Calculated properties

Calculations on WMoS4 [P-6m2] (-2% uniaxial strain along [1-100]) with GW (G0W0@PBE) yield a calculated band gap Eg of 1.31 eV. Experimentally, unstrained WMoS4 (alloy, P63/mmc) has a band gap of 1.4 eV (photoluminescence at ambient conditions).
With LDA (VWN), we obtain for a sheet of HfSnTe4 a calculated band gap Eg of 0.00 eV.
With PBE, we obtain for Al8 B1 Si5 [R-3m] a calculated band gap Eg of 0.00 eV.
Calculations on a two-dimensional structure of Bi1 Sb1 Se2 Te1 (+2% biaxial strain in its plane) with LDA yield a calculated band gap Eg of 0.69 eV.
With PBE, we obtain for ordered HgS0.8Te0.2 [I-4m2] a calculated band gap Eg of 0.00 eV.
Calculations on BiSb3Zr4O14 [R-3m] with HSE06@PBE yield a calculated band gap Eg of 3.21 eV.
Calculations on As1 Bi4 Br1 O4 [C2/m] with PBEsol (remark: doubtful: the gap is so narrow that the bands may be crossed or inverted) yield a calculated band gap Eg of 0.06 eV.
With RPBE, we obtain for cubic BaZrO3 [Pm-3m] (+1% uniaxial strain along [111], other dimensions held) a calculated band gap Eg of 3.09 eV. Experimentally, unstrained BaZrO3 (cubic perovskite, Pm-3m) has a band gap of 5.3 eV.